{"formula": "MgPb₂S₂Se", "sg": "Imm2", "case": "-3% biaxial strain in the (001) plane", "xc": "PBEsol", "lattice constant a [Å]": 3.879, "lattice constant b [Å]": 5.697, "lattice constant c [Å]": 12.58, "density [g/cm³]": 6.948, "mean distance to the nearest neighbour [Å]": 2.734, "shortest distance from Mg to its first shell of neighbours [Å]": 2.583}
{"formula": "HoFe4Ga4Al4", "sg": "I4/mmm", "xc": "PBE", "lattice constant a [Å]": 8.727, "lattice constant c [Å]": 4.985}
{"formula": "3R-MoS2", "sg": "R3m", "case": "+2.4% uniaxial strain along [11-20]", "xc": "PBE+D3(BJ)", "lattice constant a [Å]": 3.157, "lattice constant c [Å]": 17.86, "density [g/cm³]": 5.098, "mean distance to the nearest neighbour [Å]": 2.393, "shortest distance from S to its first shell of neighbours [Å]": 2.392, "longest distance from S to its first shell of neighbours [Å]": 2.413, "experiment": "unstrained MoS2 (3R, R3m): density = 5.0098 g/cm³ (single crystal); unstrained MoS2 (molybdenite-3R, R3m): a = 3.16, c = 18.45 Å"}
{"formula": "GaScO₃ (gallium scandium oxide)", "sg": "R3c", "case": "-0.8% uniaxial strain along [11-20]", "xc": "PBE", "lattice constant a [Å]": 5.233, "lattice constant c [Å]": 13.99, "density [g/cm³]": 4.914, "mean distance to the nearest neighbour [Å]": 1.976, "shortest distance from O to its first shell of neighbours [Å]": 1.949, "longest distance from O to its first shell of neighbours [Å]": 2.192}
{"formula": "BST50", "sg": "I4mm", "xc": "PBEsol", "lattice constant a [Å]": 5.564, "lattice constant c [Å]": 7.961, "density [g/cm³]": 5.614, "mean distance to the nearest neighbour [Å]": 2.082, "shortest distance from Ti to its first shell of neighbours [Å]": 1.866, "longest distance from Ti to its first shell of neighbours [Å]": 2.115}
{"formula": "Zr₂Sn₂SSe₇", "case": "2D sheet, +1.2% uniaxial strain in its plane, at right angles to a shortest lattice vector", "xc": "PBEsol", "lattice constant a [Å]": 7.370, "lattice constant b [Å]": 13.46, "mean distance to the nearest neighbour [Å]": 2.637, "height between the outermost atoms [Å]": 3.235, "shortest distance from S to its first shell of neighbours [Å]": 2.528, "longest distance from S to its first shell of neighbours [Å]": 2.595}
{"formula": "In₂AsSb", "sg": "R3m", "case": "+1% uniaxial strain along [1-100]", "xc": "PBEsol", "lattice constant a [Å]": 4.491, "lattice constant c [Å]": 43.63, "density [g/cm³]": 5.615, "mean distance to the nearest neighbour [Å]": 2.700, "shortest distance from In to its first shell of neighbours [Å]": 2.633, "longest distance from In to its first shell of neighbours [Å]": 2.830}
{"formula": "Ga₅AlP₆ (gallium aluminum phosphide)", "sg": "Cm", "case": "-3% uniaxial strain along [010]", "xc": "PBE", "lattice constant a [Å]": 12.95, "lattice constant b [Å]": 3.777, "lattice constant c [Å]": 11.14, "density [g/cm³]": 3.792, "mean distance to the nearest neighbour [Å]": 2.360, "shortest distance from P to its first shell of neighbours [Å]": 2.358}
{"formula": "InGa₇Se₇S", "sg": "P3m1", "case": "-1% uniaxial strain along [11-20]", "xc": "PBE+D3(BJ)", "lattice constant a [Å]": 3.786, "lattice constant c [Å]": 32.09, "density [g/cm³]": 4.984, "mean distance to the nearest neighbour [Å]": 2.473, "shortest distance from Se to its first shell of neighbours [Å]": 2.478, "longest distance from Se to its first shell of neighbours [Å]": 2.488}
{"formula": "Si₈GeCSn₆", "sg": "Cm", "case": "+1.6% uniaxial strain along [001]", "xc": "PBE", "lattice constant a [Å]": 14.23, "lattice constant b [Å]": 8.212, "lattice constant c [Å]": 8.165, "density [g/cm³]": 4.330, "mean distance to the nearest neighbour [Å]": 2.372, "shortest distance from C to its first shell of neighbours [Å]": 2.013}
{"formula": "LiNi2O2F", "sg": "P4/nmm", "xc": "PBE+U", "lattice constant a [Å]": 2.954, "lattice constant c [Å]": 12.52}
{"formula": "MgCdC₁₂ (magnesium cadmium carbide)", "sg": "P6/mmm", "case": "at 5 GPa", "xc": "PBEsol", "lattice constant a [Å]": 4.287, "lattice constant c [Å]": 9.278, "density [g/cm³]": 3.158, "mean distance to the nearest neighbour [Å]": 1.611, "shortest distance from Mg to its first shell of neighbours [Å]": 2.328, "longest distance from Mg to its first shell of neighbours [Å]": 2.328}
{"formula": "Ga4N3As", "sg": "P3m1", "case": "+1.5% uniaxial strain along [1-100]", "xc": "LDA", "lattice constant a [Å]": 3.341, "lattice constant c [Å]": 11.24, "density [g/cm³]": 6.101, "mean distance to the nearest neighbour [Å]": 1.993, "shortest distance from As to its first shell of neighbours [Å]": 2.296, "longest distance from As to its first shell of neighbours [Å]": 2.459}
{"formula": "GaAl₄Sb₅ (gallium aluminum antimonide)", "sg": "Imm2", "case": "+0.75% biaxial strain in the (100) plane", "xc": "PBEsol", "lattice constant a [Å]": 4.340, "lattice constant b [Å]": 21.94, "lattice constant c [Å]": 6.197, "density [g/cm³]": 4.428, "mean distance to the nearest neighbour [Å]": 2.670, "shortest distance from Ga to its first shell of neighbours [Å]": 2.661}
{"formula": "NbP", "sg": "I41md", "case": "-1% biaxial strain in the (001) plane", "xc": "PBE", "lattice constant a [Å]": 3.309, "lattice constant c [Å]": 11.54, "density [g/cm³]": 6.513, "mean distance to the nearest neighbour [Å]": 2.531, "shortest distance from P to its first shell of neighbours [Å]": 2.531, "longest distance from P to its first shell of neighbours [Å]": 2.534, "experiment": "unstrained NbP (NbP type, room-temperature phase, I41md): a = 3.325, c = 11.38 Å; unstrained NbP (tetragonal, I41md): density = 6.54 g/cm³ (theoretical density)"}
{"formula": "KZnCrF6", "sg": "Imma", "xc": "PBE+U", "lattice constant a [Å]": 7.248, "lattice constant b [Å]": 7.434, "lattice constant c [Å]": 10.57}
{"formula": "double perovskite LiLa₂RuO₆", "case": "+1.5% uniaxial strain along [010]", "xc": "PBE", "remark": "not the ground state", "lattice constant a [Å]": 5.540, "lattice constant b [Å]": 5.866, "lattice constant c [Å]": 9.574, "density [g/cm³]": 6.290, "mean distance to the nearest neighbour [Å]": 2.072, "shortest distance from Ru to its first shell of neighbours [Å]": 1.968, "experiment": "LiLa2RuO6 (P21/c): a = 5.553, b = 5.601 Å (295 K, powder X-ray diffraction, on the paper's own axes)"}
{"formula": "intermetallic AgIn", "sg": "C2/m", "xc": "PBEsol", "lattice constant a [Å]": 5.298, "lattice constant b [Å]": 3.317, "lattice constant c [Å]": 4.910, "density [g/cm³]": 9.205, "mean distance to the nearest neighbour [Å]": 2.881, "β of the conventional cell [°]": 111.4}
{"formula": "Ga₂Al₂SbPAs₂", "sg": "Aem2", "case": "-1.5% biaxial strain in the (010) plane", "xc": "r2SCAN", "lattice constant a [Å]": 7.999, "lattice constant b [Å]": 8.196, "lattice constant c [Å]": 11.29, "density [g/cm³]": 4.451, "mean distance to the nearest neighbour [Å]": 2.425, "shortest distance from Ga to its first shell of neighbours [Å]": 2.417}
{"formula": "LiNbS₃ (lithium niobium sulfide)", "sg": "R-3", "case": "+1.5% uniaxial strain along [1-100]", "xc": "PBEsol", "lattice constant a [Å]": 6.207, "lattice constant c [Å]": 17.27, "density [g/cm³]": 3.423, "mean distance to the nearest neighbour [Å]": 2.368, "shortest distance from S to its first shell of neighbours [Å]": 2.330, "longest distance from S to its first shell of neighbours [Å]": 2.617}
{"formula": "cubic barium zirconate", "sg": "Pm-3m", "case": "-0.8% uniaxial strain along [111]", "xc": "LDA", "lattice constant a [Å]": 4.156, "density [g/cm³]": 6.396, "mean distance to the nearest neighbour [Å]": 2.248, "shortest distance from Zr to its first shell of neighbours [Å]": 2.078, "longest distance from Zr to its first shell of neighbours [Å]": 2.078, "mean transverse strain [%]": 0.234, "experiment": "unstrained BaZrO3 (Pm-3m): a = 4.19 Å, density = 6.26 g/cm³ (pycnometry)"}
{"formula": "alpha-germanium monosulfide", "case": "+2.4% biaxial strain in the (100) plane", "xc": "rev-vdW-DF2", "lattice constant a [Å]": 10.45, "lattice constant b [Å]": 3.773, "lattice constant c [Å]": 4.381, "density [g/cm³]": 4.026, "mean distance to the nearest neighbour [Å]": 2.457, "shortest distance from Ge to its first shell of neighbours [Å]": 2.457, "experiment": "GeS (Pnma): a = 10.44, b = 3.65, c = 4.3 Å (diffraction, on the paper's own axes); unstrained GeS (orthorhombic, B16 type, Pnma): density = 4.2 g/cm³"}
{"formula": "Tl₃SbCl₆", "sg": "Fm-3m", "case": "at 6 GPa", "xc": "PBE", "lattice constant a [Å]": 10.57, "density [g/cm³]": 5.329, "mean distance to the nearest neighbour [Å]": 2.809, "shortest distance from Tl to its first shell of neighbours [Å]": 2.731, "longest distance from Tl to its first shell of neighbours [Å]": 3.738, "change in volume [%]": -18.53}
{"formula": "KMgP (potassium magnesium phosphide)", "sg": "P4/nmm", "case": "-3% biaxial strain in the (110) plane", "xc": "PBEsol", "lattice constant a [Å]": 4.385, "lattice constant c [Å]": 7.298, "density [g/cm³]": 2.236, "mean distance to the nearest neighbour [Å]": 2.818, "shortest distance from Mg to its first shell of neighbours [Å]": 2.601, "longest distance from Mg to its first shell of neighbours [Å]": 2.601, "experiment": "unstrained KMgP (P4/nmm): a = 4.446, c = 7.544 Å"}